First-principles data

GLLB-SC gives Sr$_2$Ca$_2$AsBiO (I4mm, tetragonal) (+3% biaxial strain in the (110) plane) (remark: doubtful) a hole effective mass (harmonic mean over directions) of 0.354 m_e.

rVV10 gives Zr$_2$TaS$_5$Te (Cm, monoclinic) (-0.5% biaxial strain in the (001) plane) a volume per atom of 23.5 Å³/atom.

HSE06 predicts that Sr$_2$Au$_4$AgSn$_3$ (P$\bar{4}$m2, tetragonal) has a calculated VBM–CBM gap of 0.00 eV.

r2SCAN gives Mg$_2$SnO$_3$ (P2/m, monoclinic) a heat of formation of -2.04 eV per atom.

PET-OMat-S (machine-learned potential) gives Gd$_2$Pd$_6$In (P$\bar{3}$m1, trigonal) (-1.5% uniaxial strain along [0001]) a volume per atom of 19.4 Å³/atom.

OFR2 predicts that Sc$_2$OsPd (P4/mmm, tetragonal) has a DOS within ~0.2 eV of E$_F$ of 0.306 states/eV per atom.

PBEsol predicts that Pt5CuP (P4/mmm) has a lowest optical phonon frequency at Γ (imaginary shown as negative) of 59.04 cm-1.

optB88-vdW predicts that Fe$_3$CoSi$_4$ (R3, rhombohedral) (+3.6% biaxial strain in the (0001) plane) has a DOS within ~0.2 eV of E$_F$ of 0.803 states/eV per atom, a spin polarization near the Fermi level of -11.93 % and a maximum site-projected spin moment of 0.796 μ_B.

PBEsol gives Hf4MgN2S (P-6m2) a heat of formation of -1.36 eV per atom.

PBEsol predicts that Ca$_2$CdTe$_3$ (Immm, orthorhombic) has a lowest optical phonon frequency at Γ (imaginary shown as negative) of -30.43 cm-1.

HSE12s gives tetragonal rutile vanadium dioxide (remark: doubtful: the cells may be in different spin or electronic states, so their differences needn't come from the stated change) a maximum site-projected spin moment of 0.890 μ_B.

r2SCAN gives MoZrTi2O8 (P422) (at 1.5 GPa) a maximum site-projected spin moment of 1.657 μ_B.

vdW-DF2 predicts that BaBiSe3 (P-1) has a calculated VBM–CBM gap of 0.00 eV. Experimentally, BaBiSe3 (orthorhombic BaBiSe3 type, P212121) has a band gap of 0.9 eV (powder, 300 K, diffuse reflectance).

MACE-MPA-0 (machine-learned potential) predicts that HfGeO4 (Cmmm) (-1.2% biaxial strain in the (100) plane) has a volume per atom of 11.0 Å³/atom. Experimentally, unstrained HfGeO4 (I41/a) has a volume of 10.34 Å³/atom (diffraction).

MACE-MPA-0+D3(BJ) (machine-learned potential) predicts that H6SeSBr2 (R3m) (-0.5% biaxial strain in the (0001) plane) has a strain energy of 0.065 meV/atom and an average in-plane stress (tensile positive) of -0.124 GPa.

HSE06+D3(BJ) predicts that TaWS$_2$Te$_2$ (P3m1, trigonal) (-3.6% biaxial strain in the (0001) plane) has a calculated VBM–CBM gap of 0.00 eV.

PBEsol gives Nb$_5$Mo (P4/mmm, tetragonal) a volume per atom of 17.1 Å³/atom.

HSE06+D3 predicts that C$_{10}$H$_4$Cl$_2$N$_2$S (P$\bar{1}$, triclinic) has a calculated lowest direct bandgap of 2.387 eV and a hole effective mass (harmonic mean over directions) of 2.011 m_e.

SevenNet-0 (machine-learned potential) predicts that La$_4$AsS$_7$ (P$\bar{4}$m2, tetragonal) (remark: without LO-TO splitting) has a highest Γ-point phonon frequency of 252 cm-1.

HSE06+BSE gives ordered Ba0.5Sr0.5HfO3 (#225) a BSE refractive index at 589 nm of 2.154.

evGW0@r2SCAN predicts that weberite-type La$_3$NbO$_7$ (Pnma, orthorhombic) (+2.4% biaxial strain in the (100) plane, other dimensions held) has a calculated lowest direct bandgap of 5.075 eV.

r2SCAN gives PuTl$_3$ (Pm$\bar{3}$m, cubic) (+4.5% biaxial strain in the (111) plane) a magnetic moment per atom of 0.00 Bohr magnetons per atom.

PBEsol+DMFT predicts that Pd$_2$Pt$_2$Al (I4/mmm, tetragonal) has a largest screened d-shell local moment in the paramagnetic phase of 0.010 μ_B, a maximum equal-time d-shell moment of 0.694 μ_B and a quasiparticle mass enhancement of 1.006.

LDA predicts that hanawaltite (Hg$_7$O$_3$Cl$_2$) (-1% biaxial strain in the (001) plane) (remark: doubtful: it relaxed to a cell whose proportions differ from the given one's by over 8%) has a calculated lowest direct bandgap of 0.735 eV.